DFT results

SrZn3S4 (space group I-42m)
functional: r2SCAN+rVV10
energy of formation: -1.2 eV/atom

Sc2HfIr (space group Cmcm), compare: mixture
functional: GGA-PBEsol
volume in PBEsol: 20.19 Å³ per atom
formation energy in PBEsol: -0.510 eV per atom

Ni3V2O8 (space group Pmna)
functional: r2SCAN+U
remark: the magnetic order is undecided
largest atomic moment: 1.68 μB
magnetisation: 0.17 T
lead of parallel spins over the best other order: 0.0 meV per magnetic atom
experiment: Ni3V2O8 (Cmce): ordered moment = 2.4 μB (single crystal, for Ni, 0.1 K, single-crystal neutron diffraction)

(001) MoGaAl surface (space group Amm2)
functional: r²SCAN
remark: on the Al side of (001), with the saddle 0.59 eV below the gas
barrier to splitting gaseous H2 in r2SCAN: 0 eV

CdBeTe2 (space group Cc)
functional: HSE
calculated band gap: 2.7 eV

Tl4In2Cr3Hf3Se16 (space group P2)
functional: r²SCAN
density: 6.35 g/cm³
energy above competing phases: 40 meV/atom
cohesive energy: 3.91 eV/atom
states at Fermi level: 0.28 per eV per atom

Zn2Ga2S5 (space group C2), (301) surface
functional: r²SCAN
ionization energy: 6.8 eV

Lu2SeS2 (space group C2/c)
functional: DD-RSH-CAM with spin-orbit coupling
calculated band gap: 3.5 eV

TaWB2 (space group P21/m), (210) surface
functional: r²SCAN
remark: on (210), next to B, Ta and W
energy of N2's fragments side by side in r2SCAN: -2.41 eV

Zr7Co4As8 (space group F-43m)
functional: r²SCAN
volume: 19 Å³/atom

BiAs (space group R3m)
functional: r2SCAN+rVV10
net moment: 0.0 μB/atom

ScAl3C3 (space group P63/mmc)
functional: HSE
calculated least direct gap: 2.32 eV
density: 3.33 g/cm³
energy above competing phases: -87 meV/atom

Sc4Co3Cd3 (space group P4/mmm)
functional: r²SCAN
volume: 18 Å³/atom

La2Ir5Ga2 (space group R-3m)
functional: r²SCAN
shear modulus: 80 GPa
Young's modulus: 210 GPa

MgCrPt4 (space group P4/mmm)
functional: r²SCAN
shear modulus: 85 GPa
Young's modulus: 224 GPa

Sc4C3 (space group R-3m)
functional: r2SCAN+rVV10
density: 3.56 g/cm³
energy above competing phases: 133 meV/atom
cohesive energy: 6.25 eV/atom

Co2AlC (space group P4/mmm), (001) surface, slab: large
functional: the study of adsorption in BEEF-vdW (on RPBE's structures)
spread of the adsorption energy of COOH over BEEF-vdW's ensemble: 0.20 eV
spread of the adsorption energy of HCOO over BEEF-vdW's ensemble: 0.21 eV
spread of the adsorption energy of COOH less that of HCOO over BEEF-vdW's ensemble: 0.11 eV

BaLaSiO3N (space group P212121)
functional: r²SCAN
density: 5.86 g/cm³
energy above competing phases: 29 meV/atom
cohesive energy: 6.31 eV/atom

CrZr30TiO15N33 (space group P1)
functional: r²SCAN
shear modulus: 93 GPa
Young's modulus: 241 GPa

Cu3Ga2W2O12 (space group Pn-3)
functional: r2SCAN+U
calculated band gap: 2.0 eV

ThTaMoO6 (space group P21/c)
functional: r2SCAN+rVV10
net moment: 0.0 μB/atom

Sr3Cu2O6 (space group I4/mmm)
functional: r²SCAN
bulk modulus: 117 GPa

Tl2HgSiS4 (space group I-42m)
functional: r²SCAN
volume: 25 Å³/atom

Y2CdGa3Ge (space group P-3m1)
functional: GGA-PBEsol
energy of formation: -0.6 eV/atom